Simulation summary

At the DFT-PBEsol level, a Li₇Sn₂(110) slab (space group Cmmm) (slab thickness = 11.9 Å) shows a calculated energy band gap of 0.0 eV.

At the DFT-r2SCAN level, a MgO(110) slab (slab thickness = 7.5 Å) shows an E_vac − E_VBM of 4.8 eV. In experiments on MgO (Fm-3m), the ionisation energy is 9.1 eV (UPS).

According to DFT-PBEsol, the (10-10) surface of PdNi (space group P-3m1) (6.9 Å film) has a magnetic moment per atom of 0.5 μ_B/atom.

At the DFT-PBE level, Zn₃Tl₃Al₂GaO₁₂ (space group Cm) shows a V/N of 12 Å³/atom.

According to SevenNet-l3i5 (machine-learned potential), a neutral Si vacancy (site 8 of 8) in Sn3Si4 (space group Cm) (42-atom cell, Si-rich) has an E_form of -0.4 eV.

At the DFT-PBE level, W₂MoSi₆ (space group C2/m) shows a shortest interatomic distance d_min of 2.596 Å.

At the HSE06@PBE level, Hf₂GeSiO₈ (space group C2) shows a calculated largest energy gap near the Fermi level of 6.344 eV and a calculated HOMO-LUMO gap of 6.344 eV.

According to optB88-vdW, Mg₅ZnO₆ (space group P31m) has an excess enthalpy over a mechanical mixture of P63mc ZnO and P63mc MgO of -7.456 meV atom⁻¹.

According to DFT-PBE, In₄GaAs₂Bi₃ (space group I4̄m2) (remark: doubtful) has a D(E) averaged from about 0.2 eV below to about 0.2 eV above EF of 0.131 states/eV per atom.

According to DFT (LDA), the (11-20) surface of PbSnSSe (space group R3m) (12.8 Å film) has an E_vac − E_VBM of 4.7 eV.

At the optB88-vdW level, the (11-20) surface of rhombohedral Bi (space group R-3m) (6.9 Å film) shows an E_vac − E_VBM of 4.5 eV.

According to DFT-PBE, substitutional As in In (space group Im3̄m) (on 1 of 32 sublattice sites) has a D(E) averaged from about 0.4 eV below to about 0.4 eV above EF of 0.527 states/eV per atom.

At the DFT-PBEsol level, CsK₃Se₆ (space group Cm) shows a unit-cell parameter a of 10.62 Å, a b-axis length of 7.607 Å, a unit cell dimension c of 7.619 Å, a mass density of 3.910 g/cm3, a mean NN distance of 2.781 Å and an angle between the a and c axes of the conventional cell of 91.69 deg.

According to DFT-r2SCAN, a Hf-for-Nb substitution in Ta₂NbIr (space group Fm3̄m) (on 1 of 8 sublattice sites) has a unit-cell parameter a of 6.447 Å, a doped-site bond distance d_avg, averaged over the 8 nearest neighbours of 2.819 Å and a relative change in volume per atom of 0.357 %.

According to DFT-PBEsol, a Ca₃Hg₂(100) slab (space group P4/mbm) (slab thickness = 12.6 Å) has an electron work function of 3.1 eV.

According to DFT (LDA), a 2H-AlP(112̄0) slab (slab thickness = 7.8 Å) has a calculated energy band gap of 1.9 eV. In the lab, bulk AlP (cubic, F-43m) shows a band gap of 2.42 eV.

According to HSE06@PBE, a neutral As-on-P antisite in In2Ga2As3P (space group Fmm2) (under -1% of biaxial strain in the (010) plane ({100} on the underlying tetragonal axes), 32-atom cell) has a calculated largest energy gap near the Fermi level of 0.800 eV and a calculated HOMO-LUMO gap of 0.800 eV.

According to DFT-PBEsol, the (11-20) surface of GaVC2 (space group P3m1) (5.1 Å film) has a D(E) averaged from about 0.2 eV below to about 0.2 eV above EF of 0.343 states/eV per atom.

At the DFT-PBE level, Rb2SnBr5Cl (space group I4mm) shows a mean clamped-ion dielectric constant of 3.170 and a long-wavelength index of refraction (isotropic average) of 1.781.

According to r²SCAN+SOC, an In-for-Ir substitution in TiIrO₄ (space group Cmmm) (on 1 of 4 sublattice sites) has a D(E) averaged from about 0.4 eV below to about 0.4 eV above EF of 0.297 states/eV per atom.

At the PET-MAD-S 1.6 (machine-learned potential) level, ThWB₄ (space group Cmmm) shows a V/N of 11 Å³/atom.

According to DFT-PBE, a Nb(110) slab (slab thickness = 9.2 Å) has an electron work function of 4.1 eV. Measurements on the (110) surface of Nb (Im-3m) find a work function of 4.63 eV ((110) face).

At the DFT-r2SCAN level, an antifluorite Rh₂P(111) slab (slab thickness = 19.0 Å) shows a D(E) averaged from about 0.2 eV below to about 0.2 eV above EF of 0.320 states/eV per atom.

According to PBE+D3(BJ), a Ga₂AlAs₃(010) slab (space group Cm) (slab thickness = 18.1 Å) has an E_vac − E_VBM of 4.9 eV.